{"compound": "Cl6 Cs2 Fe1 Li1", "system": "(110) surface slab, about 14 Å thick", "method": "LDA", "remark": "not the ground state", "maximum spin magnetic moment on a single atom [Bohr magnetons]": 3.837}
{"compound": "GdScO3", "space_group": "P21/m", "system": "(010) surface, 7.7 Å film", "method": "r²SCAN", "maximum spin magnetic moment on a single atom [Bohr magnetons]": 6.910}
{"compound": "Cr1 Ga1 Se3", "space_group": "P-1, #2", "method": "SCAN+rVV10", "maximum spin magnetic moment on a single atom [Bohr magnetons]": 3.067}
{"compound": "Ga1 La3 Mn1 Se7", "space_group": "P6₃, #173", "method": "LDA", "remark": "not the ground state", "maximum spin magnetic moment on a single atom [Bohr magnetons]": 4.563}
{"compound": "Ca1 H6 Ir1 Na1", "space_group": "F-43m, #216", "system": "neutral Ir-on-Na antisite (Ir(Na)), 72-atom cell", "method": "r²SCAN", "remark": "doubtful", "maximum spin magnetic moment on a single atom [Bohr magnetons]": 0.816}
{"compound": "NbMoSeTe3", "space_group": "P3m1", "method": "HSE12", "remark": "doubtful: the run may have ended in a false, metastable or unconverged electronic or spin state", "maximum spin magnetic moment on a single atom [Bohr magnetons]": 0.632}
{"compound": "La4Ni3O8", "space_group": "I4/mmm", "system": "Cr substituting for Ni (site 1 of 2), 1 in 6", "method": "PBEsol", "remark": "doubtful: differences from other cells or methods may come from unequal k-meshes, smearings or other settings", "maximum spin magnetic moment on a single atom [Bohr magnetons]": 2.619}
{"compound": "ZrV2Te6", "system": "P substituting for Te (next to 2 V and 1 Zr) in a sheet, 1 in 18", "method": "HISS", "maximum spin magnetic moment on a single atom [Bohr magnetons]": 2.013}
{"compound": "Cl1 Mn1 O3 Sr2", "space_group": "P4/nmm, #129", "system": "(100) face, 7.7 Å film", "method": "HSE06", "maximum spin magnetic moment on a single atom [Bohr magnetons]": 3.474}
{"compound": "Ga1 In1 Mn2 O6", "space_group": "R3, #146", "method": "PBEsol+U", "maximum spin magnetic moment on a single atom [Bohr magnetons]": 4.433}
{"compound": "C2 Cr3 Hf4 N5", "space_group": "R3m, #160", "method": "HSE06", "maximum spin magnetic moment on a single atom [Bohr magnetons]": 2.724}
{"compound": "F4 Na1 V1", "space_group": "P2₁/c, #14", "method": "PBEsol", "maximum spin magnetic moment on a single atom [Bohr magnetons]": 1.584}
{"compound": "O3 V1 Zn1", "space_group": "Cmcm, #63", "method": "r²SCAN", "maximum spin magnetic moment on a single atom [Bohr magnetons]": 0.794}
{"compound": "Ti4CrAlN2", "space_group": "P-6m2", "system": "(11-20) surface, 5.9 Å film", "method": "HSE06", "remark": "doubtful", "maximum spin magnetic moment on a single atom [Bohr magnetons]": 3.875}
{"compound": "Br1 Cr1 Se1", "space_group": "P3m1, #156", "system": "two-dimensional structure, 2 layers", "method": "HSE06", "maximum spin magnetic moment on a single atom [Bohr magnetons]": 3.222}
{"compound": "O3 Si1 V1", "space_group": "C2/c, #15", "method": "HSE03", "remark": "not the ground state", "maximum spin magnetic moment on a single atom [Bohr magnetons]": 2.445}
{"compound": "Fe1 I1 K2 O6", "space_group": "Fm-3m, #225", "method": "r2SCAN-L", "remark": "not the ground state", "maximum spin magnetic moment on a single atom [Bohr magnetons]": 3.937}
{"compound": "Co1 F6 Os1", "space_group": "R-3, #148", "system": "(11-20) face, 13.0 Å film", "method": "HISS", "maximum spin magnetic moment on a single atom [Bohr magnetons]": 2.745}
{"compound": "Ga2 O7 V2", "space_group": "C2/m, #12", "method": "LDA", "maximum spin magnetic moment on a single atom [Bohr magnetons]": 0.922}
{"compound": "HfTa3Mn8", "space_group": "P3m1", "method": "HSE06", "maximum spin magnetic moment on a single atom [Bohr magnetons]": 3.752}
{"compound": "Ni1 O5 Ti2", "space_group": "Cmcm, #63", "system": "(001) face, 14.8 Å film", "method": "r²SCAN", "maximum spin magnetic moment on a single atom [Bohr magnetons]": 1.653}
{"compound": "Li3RuO4", "space_group": "P2/c", "method": "r²SCAN", "maximum spin magnetic moment on a single atom [Bohr magnetons]": 1.634}
{"compound": "C2 Cl1 Cs1 N2 Ni1", "space_group": "I4/mmm, #139", "method": "PBEsol", "maximum spin magnetic moment on a single atom [Bohr magnetons]": 1.445}
{"compound": "Br1 Ca1 I2 Rb1", "space_group": "P2₁/m, #11", "system": "S incorporated on the Br sublattice (S(Br)), 1 in 6", "method": "HSE06", "remark": "doubtful: the result may have an error that comes from the set-up or the analysis", "maximum spin magnetic moment on a single atom [Bohr magnetons]": 0.738}
{"compound": "Cr1 In1 O3", "space_group": "R-3, #148", "system": "(10-11) face, 8.6 Å film", "method": "r²SCAN", "maximum spin magnetic moment on a single atom [Bohr magnetons]": 2.451}
{"compound": "Ca1 F6 Ni1 Rb2", "space_group": "Fm-3m, #225", "method": "LDA", "maximum spin magnetic moment on a single atom [Bohr magnetons]": 1.667}
{"compound": "BaVS3", "space_group": "Cmc21", "method": "HSE06", "maximum spin magnetic moment on a single atom [Bohr magnetons]": 1.071}
{"compound": "CrVO4-type PVO₄", "space_group": "Cmcm, #63", "method": "r2SCAN+D3(BJ)-ATM", "remark": "not the ground state", "maximum spin magnetic moment on a single atom [Bohr magnetons]": 1.644, "experimental value": "ordered moment 0.8 μB (for V, 2 K, neutron powder diffraction)"}
{"compound": "Sr2SnO4", "space_group": "P42/ncm", "system": "Rh substituting for Sr, 1 in 8", "method": "HSE06", "remark": "doubtful: differences from other cells or methods may come from unequal k-meshes, smearings or other settings", "maximum spin magnetic moment on a single atom [Bohr magnetons]": 0.677}
{"compound": "Rh2O3(II)-type Fe₂O₃", "space_group": "Pbcn, #60", "method": "HSE06", "maximum spin magnetic moment on a single atom [Bohr magnetons]": 4.181, "experimental value": "Fe2O3 (α, corundum, R-3c): ordered moment 5 μB (for Fe)"}
{"compound": "V2Ti2O7", "space_group": "P-1", "system": "(010) surface, 5.0 Å film", "method": "HSE06", "maximum spin magnetic moment on a single atom [Bohr magnetons]": 1.560}
{"compound": "Ti5Se4", "space_group": "I4/m", "system": "Fe substituting for Ti (12-fold site), 1 in 15", "method": "HSE03", "maximum spin magnetic moment on a single atom [Bohr magnetons]": 3.089}